At the GGA-PBEsol level, Al3 Sc1 Se4 Te2 (space group C2, #5) shows an average volume per atom of 24.2 A^3/atom.
According to MACE-MPA-0 (machine-learned potential), Hf3 Pb1 Zn2 (space group P4/mmm, #123) (remark: doubtful: it relaxed to a cell whose proportions differ from the given one's by over 8%) has an average volume per atom of 19.9 A^3/atom.
According to r²SCAN, In3 La3 Rh2 (space group P-62m, #189) has an average volume per atom of 25.7 A^3/atom.
According to GGA-PBEsol, As1 F4 K1 (space group C2, #5) has an average volume per atom of 17.1 A^3/atom.
According to GGA-PBEsol, Pd1 Rh4 (space group Immm, #71) has an average volume per atom of 13.7 A^3/atom.
According to GGA-PBEsol, Mg4PdAg2Sn (space group C2/m) has an average volume per atom of 18.3 A^3/atom.
According to GGA-PBEsol, Ag1 Cu3 Ni2 Sn2 (space group C2/m, #12) has an average volume per atom of 14.0 A^3/atom.
According to r2SCAN+D3(BJ)-ATM, Ga4 In2 S3 Te3 (space group Cm, #8) has an average volume per atom of 27.3 A^3/atom.
According to r²SCAN, Na2Ba6PN (space group P-3m1) has an average volume per atom of 49.1 A^3/atom.
At the MACE-MPA-0 (machine-learned potential) level, Au2 Nb1 Zr5 (space group P-4m2, #115) shows an average volume per atom of 20.1 A^3/atom.
According to HSE, F6 Fr2 In1 Na1 (space group Fm-3m, #225) has an average volume per atom of 18.8 A^3/atom.
At the r²SCAN level, cubic perovskite lead metagermanate shows an average volume per atom of 11.4 A^3/atom. As measured, PbGeO3 (R-3) has a volume of 17.08 Å³/atom (293 K, diffraction).
According to r²SCAN, In2 Ni1 Pd1 Sr2 (space group Pmn21, #31) has an average volume per atom of 24.1 A^3/atom.
At the CHGNet 0.3.0 (machine-learned potential) level, Ni1 O6 Y2 Zn1 (space group R-3, #148) shows an average volume per atom of 11.1 A^3/atom.
According to r2SCAN+D3(BJ), S1 Si1 Te1 (space group C2, #5) has an average volume per atom of 30.4 A^3/atom.
At the HSE level, W2Ir3RhAl2 (space group I4mm) shows an average volume per atom of 13.9 A^3/atom.